Calculated properties

crystal  symmetry  case  method  remark  result  measured
Sn5Ge4Si3  Cm  -  PET-OMat-S (machine-learned potential)  without LO-TO splitting  ω_max(Γ) 368 cm⁻¹  -
Pb2LaNbO6  I4/m  -  HLE16  -  hole effective mass m_h* harmonically averaged over directions 0.891 m₀  -
Sc3PdAg2  P4/mmm  -  PET-OMat-S (machine-learned potential)  -  bulk modulus K 86 GPa  -
ZrAuIn  P6_3mc  -  r2SCAN+SOC  -  volume 21 A^3/atom  -
LaGeN2F  Cmcm  -0.8% uniaxial strain along [100]  GGA-PBEsol  -  lowest ω_opt(Γ) (< 0 if imaginary) -33.15 cm⁻¹  -
WC  Fm-3m  -  LDA  -  electronic density of states near the Fermi level (within about 0.2 eV) 0.507 states/eV per atom  -
Ti2Ge5C7  R3m  -  GFN1-xTB (tight binding)  -  volume 12 A^3/atom  -
Na2CuSbS4  I-42m  -  r²SCAN  -  theoretical direct gap E_g,dir 0.978 eV  -
Cd2Zn2SeTe3  Pmm2  -  LDA  -  volume 29 A^3/atom  -
Cd4STe3  P3m1  -  HSE06  -  theoretical band gap 1.1 eV  -
lanthanum digermanide  R-3m  -  r²SCAN  -  electronic density of states near the Fermi level (within about 0.2 eV) 0.591 states/eV per atom; mean magnitude of the group velocity on the Fermi surface 4.674 10⁵ m/s; intraband plasma frequency ω_p (isotropic average) 3.947 eV; intraband plasma frequency ω_p (E ∥ ab) 4.329 eV; Drude ħω_p (c-axis component) 3.045 eV; ρ_0λ averaged over transport directions 16.15 10⁻¹⁶ Ω m²  -
Sb2Se2Te  R-3m  uniaxial strain ∥ [0001]: -1%  r2SCAN+D3(BJ)  -  energy difference ΔE with respect to the unstrained lattice 0.304 meV atom⁻¹; longitudinal stress in uniaxial tension (+) or compression (−) -0.303 GPa  -
δ-GaSe  P63mc  -  RS-DDH  -  theoretical direct gap E_g,dir 1.897 eV  GaSe (P63mc): band gap = 2.3 eV (film, 3 layers, 77 K, scanning tunnelling spectroscopy)
chalcopyrite CdSnAs2  I-42d  +1% uniaxial strain along [110]  HISS  -  theoretical band gap 0.6 eV  unstrained CdSnAs2 (I-42d): band gap = 0.26 eV
AlGaPSb  Cc  -  AK13  -  hole effective mass m_h* harmonically averaged over directions 0.309 m₀  -
Heusler Co2MnGa  Fm-3m  +1% biaxial strain in the (111) plane  HSE06  doubtful  lowest ω_opt(Γ) (< 0 if imaginary) 170.0 cm⁻¹  -
CaSnF6  P312  -  GW (G₀W₀@PBEsol)  -  theoretical direct gap E_g,dir 9.748 eV  -
In2Ga2P3Sb  Amm2  -  GGA-PBEsol  -  volume 25 A^3/atom  -
MgAgInSn  Cm  -  GGA-PBEsol  -  electronic density of states near the Fermi level (within about 0.2 eV) 0.351 states/eV per atom; mean magnitude of the group velocity on the Fermi surface 6.567 10⁵ m/s; intraband plasma frequency ω_p (isotropic average) 5.096 eV; ρ_0λ averaged over transport directions 16.66 10⁻¹⁶ Ω m²  -
CaMgO2  Pmmn  -  r2SCAN+D3(BJ)-ATM  -  relative permittivity ε_r (electronic contribution, averaged over directions) 3.370; directionally averaged long-wavelength refractive index 1.836  -
Hf3VP4  P3m1  -  r²SCAN  -  net magnetization 0.2 Bohr magnetons per atom  -
face-centered cubic zirconium  -  -  LDA  -  volume 22 A^3/atom  Zr (Im-3m): volume = 23.72 Å³/atom (diffraction)
Ir2ZnGa  P4/mmm  -  LDA  -  electronic density of states near the Fermi level (within about 0.2 eV) 0.211 states/eV per atom; G_H 114.6 GPa; E_Hill 300.2 GPa; elastic stiffness constant C11 392.9 GPa; elastic stiffness constant C12 198.7 GPa; elastic stiffness constant C13 197.8 GPa  -
RuRh2Al3  P4/mmm  -  MS1  -  volume 13 A^3/atom  -